DFT results

| Compound | Space group | System | Theory | Remark | Result | experiment |
|---|---|---|---|---|---|---|
| ordered Na0.5Li0.5Se | P63/mmc, #194 | on the lattice of NaLiS2 | DFT (LDA) | doubtful: the gap is so narrow that the bands may be crossed or inverted | theoretical smallest direct gap 0.553 eV | - |
| CaI2 (calcium iodide) | Pnnm, #58 | - | r²SCAN+D4 | - | volume 40.9 Å³ per atom | - |
| MgCd2ZnTe4 | Cm | +1% uniaxial strain along [001], other dimensions held | HSE06@PBE | - | theoretical smallest direct gap 1.687 eV | - |
| GeSn9 | R3m | - | DFT (LDA) | - | density of states within about 0.2 eV of the Fermi level 0.082 states/eV per atom | - |
| Nb2W5 intermetallic | C2/m, #12 | -1% uniaxial strain along [100] | DFT-PBE | - | theoretical band gap 0.00 eV | - |
| ordered Hf0.25Zr0.75O2 | C2/m, #12 | at 4 GPa | DFT-r2SCAN | - | electron effective mass 0.88 electron masses | - |
| Ti | Fm-3m | - | MACE-MPA-0 (machine-learned potential) | - | elastic constant C11 122.5 GPa; elastic constant C12 128.2 GPa; elastic constant C44 68.63 GPa | - |
| 1T-SnSe2 | P-3m1 | -2.25% uniaxial strain along [0001] | r²SCAN+rVV10 | - | volume 25.9 Å³ per atom | unstrained SnSe2 (P-3m1): volume = 25.73 Å³/atom (diffraction) |
| γ-CuBr | - | +2% uniaxial strain along [111] | DFT-HSE06 | - | theoretical band gap 1.64 eV | unstrained CuBr (zinc blende, F-43m): band gap = 2.91 eV (300 K) |
| CuGaSSe | Cc | at 4 GPa | DFT-PBEsol | doubtful | shortest distance from Ga to its first shell of neighbours 2.274 Å | - |
| Ta3NbS10 | P4mm | at 4 GPa | PET-OMat-S (machine-learned potential) | - | volume 31.7 Å³ per atom | - |
| ScGe2SbTe5 | P3m1 | +0.5% biaxial strain in the (0001) plane | rev-vdW-DF2 | - | energy relative to the unstrained cell 0.380 meV/atom; mean in-plane stress, positive in tension 0.385 GPa | - |
| TiWO5 (titanium tungsten oxide) | Pmn21, #31 | +1% biaxial strain in the (010) plane, other dimensions held | DFT-PBE | - | energy relative to the unstrained cell 3.334 meV/atom; mean in-plane stress, positive in tension 3.867 GPa | - |
| ordered In0.5Al0.5 | Cmmm, #65 | - | optB86b-vdW | - | density of states within about 0.2 eV of the Fermi level 0.470 states/eV per atom; mean Fermi velocity 14.25 10⁵ m/s | - |
| In5GaSbAs5 | P3m1, #156 | - | MACE-MPA-0 (machine-learned potential) | - | bulk modulus 51 GPa | - |
| matlockite-type BaFCl | P4/nmm | +1% uniaxial strain along [110] | DFT-PBE | - | lattice constant a 4.459 Å; lattice constant c 7.304 Å; density 4.386 g/cm³; mean distance to the nearest neighbour 2.867 Å; shortest distance from Ba to its first shell of neighbours 2.681 Å; longest distance from Ba to its first shell of neighbours 2.681 Å | unstrained BaFCl (P4/nmm): a = 4.394 Å; unstrained BaFCl (tetragonal, P4/nmm): density = 4.51 g/cm³ (291 K) |
| Ag2Ti7Cr2O19 (silver titanium chromium oxide) | C2/m, #12 | - | PBE+U | - | lattice constant a 12.31 Å; lattice constant b 3.823 Å; lattice constant c 15.83 Å; β of the conventional cell 104.1 ° | - |
| HgZnTe2 | P3m1 | +1% uniaxial strain along [0001] | DFT-PBEsol | - | energy relative to the unstrained cell 0.609 meV/atom; uniaxial stress, positive in tension 0.694 GPa | - |
| Sr2CaRu3O9 (strontium calcium ruthenium oxide) | Cmmm, #65 | - | DFT-PBEsol | doubtful: it includes the strain energy of another functional's geometry | formation energy -1.82 eV per atom | - |
| LaAlO3 (lanthanum aluminum oxide) | P3m1, #156 | - | DFT-PBEsol | - | static dielectric constant 24.2 | LaAlO3 (rhombohedral): static permittivity = 24 (microwave frequencies) |
| PbSnO2 (lead tin oxide) | - | atomically thin sheet, +0.8% biaxial strain in its plane | PBE0@PBE | - | electron affinity 1.68 eV | - |
| Rb2NaYF6 (rubidium sodium yttrium fluoride) | Fm-3m, #225 | on the lattice of Cs2NaYF6 | DFT-PBE | - | shear modulus (Hill average) 14.63 GPa; Young's modulus (Hill average) 36.27 GPa; elastic constant C11 41.23 GPa; elastic constant C12 14.22 GPa; elastic constant C44 15.43 GPa | - |
| TaReTe4 (tantalum rhenium telluride) | P-6m2, #187 | - | optB88-vdW | - | volume 28.0 Å³ per atom | - |
| LaTe (lanthanum telluride) | P63mc, #186 | - | DFT (LDA) | doubtful: it relaxed to a cell whose proportions differ from the given one's by over 8% | formation energy -0.92 eV per atom | LaTe (Fm-3m): formation enthalpy = -279.2 kJ/mol, or -1.447 eV/atom (298 K, Knudsen effusion mass spectrometry) |
| YInAlN3 (yttrium indium aluminum nitride) | P21, #4 | +2.4% shear strain between [100] and [010] | DFT-PBEsol | - | energy relative to the unstrained cell 1.712 meV/atom; shear stress 1.616 GPa | - |
| MoSn2S6 (molybdenum tin sulfide) | C2/m, #12 | -2% uniaxial strain along [100] | optB88-vdW | - | magnetic moment 0.08 μB per atom | - |
| ordered WS0.25Se1.75 | Pm, #6 | +3.6% shear strain between [010] and [001] | HSE06@PBE | - | theoretical band gap 1.26 eV | - |
| Rb2S | Pnma | - | rSCAN | doubtful: it includes the strain energy of another functional's geometry | formation energy -1.17 eV per atom | Rb2S (Fm-3m): formation enthalpy = -362 kJ/mol (298 K, thermochemical tables) |
| Hg4TeO7 | F-43m, #216 | - | SevenNet-l3i5 (machine-learned potential) | - | formation energy -0.28 eV per atom | - |
| BaSrSnPbO6 | Pmm2 | - | DFT-PBE | - | volume 15.2 Å³ per atom | - |
| ScSbSe2Te | - | sheet | WC | doubtful | ionization energy 6.04 eV | - |
| Mg2ScTa intermetallic | Pmm2, #25 | - | DFT-PBEsol | without LO-TO splitting | highest zone-center phonon 309 cm⁻¹ | - |